Simulation summary

KTaO3 in Pm-3m, -3.6% biaxial strain in the (001) plane
functional: PET-OMat-S (machine-learned potential)
atomic volume: 12.3 Å³/atom
measured: unstrained KTaO3 (Pm-3m): volume = 12.69 Å³/atom (298 K, diffraction)

zirconium tungsten molybdenum sulfide (ZrWMo₂S₈) in Pmm2, orthorhombic, +2% uniaxial strain along [100], other dimensions held
functional: GFN1-xTB (tight binding)
remark: doubtful: it relaxed to a cell whose proportions differ from the given one's by over 8%
D(E) averaged from about 0.4 eV below to about 0.4 eV above EF: 0.337 states/eV per atom
elastic strain energy: 3.215 meV per atom
σ (uniaxial, tension positive): 2.665 GPa

Ga₃AlN₂P₂ in P3m1, trigonal
functional: PET-MAD-S 1.6 (machine-learned potential)
incompressibility: 118 GPa

intermetallic PbSn in R-3m, rhombohedral, started as CuPt type
functional: r²SCAN
remark: doubtful
mean carrier speed at the Fermi energy: 13.59 10⁵ m/s
energy difference ΔE with respect to the P4/mmm phase: -27.44 meV per atom

zinc blende indium phosphide in F-43m, cubic, +2% biaxial strain in the (001) plane
functional: GFN1-xTB (tight binding)
elastic strain energy: 4.991 meV per atom
direction-averaged in-plane stress σip (positive for tension): 1.499 GPa

AlBNAs in P-6m2
functional: PBE+D3
atomic volume: 15.8 Å³/atom

yttrium scandium indium nitride (YSc₂InN₄) in R-3m, rhombohedral
functional: optB88-vdW
computed electronic band gap: 0.75 eV

TaNb₃As₂P₂ in Cm, monoclinic, -2.4% uniaxial strain along [010]
functional: PET-OMat-S (machine-learned potential)
softest optical mode frequency at q = 0 (negative if unstable): 119.5 cm-1

Al₈Te₂Se₃S₃ in P3m1, trigonal
functional: PBE+D3(BJ)
hole effective mass mh* harmonically averaged over directions: 0.311 m₀

bcc tungsten
functional: LDA
D(E) averaged from about 0.2 eV below to about 0.2 eV above EF: 0.479 states/eV per atom
mean carrier speed at the Fermi energy: 8.294 10⁵ m/s

intermetallic MnFe₂Pd₄Ni₅ in P4mm, tetragonal, -1.2% biaxial strain in the (110) plane
functional: PBEsol
net spin moment: 1.17 Bohr magnetons per atom

ordered Ge₀.₅Si₂.₅N₄ in I-4, tetragonal, -0.75% uniaxial strain along [110]
functional: GFN1-xTB (tight binding)
me*: 0.93 m₀

Ga2InN3 in C2/m
functional: LDA
remark: doubtful: it includes the strain energy of another functional's geometry
formation energy: -0.17 eV per atom

Mg₄As₂O₉ in P-3c1, trigonal, on the lattice of Mg4Ta2O9
functional: HSE06
computed electronic band gap: 4.18 eV

L21 MnCo₂Si, at 7.5 GPa
functional: PBEsol
D(E) averaged from about 0.2 eV below to about 0.2 eV above EF: 0.297 states/eV per atom
mean carrier speed at the Fermi energy: 5.230 10⁵ m/s
spin polarisation near the Fermi level: 93.29 %
maximum local spin moment: 2.906 μ_B
ħω_p (directional average): 4.761 eV
mean ρ0 × λ over crystal directions: 12.52 10⁻¹⁶ Ω m²
measured: MnCo2Si (Heusler, Fm-3m) at ambient pressure: ordered moment = 3.57 μB (for Mn)

intermetallic PdCd₃ in Pm-3m, cubic
functional: PET-OMat-S (machine-learned potential)
atomic volume: 19.3 Å³/atom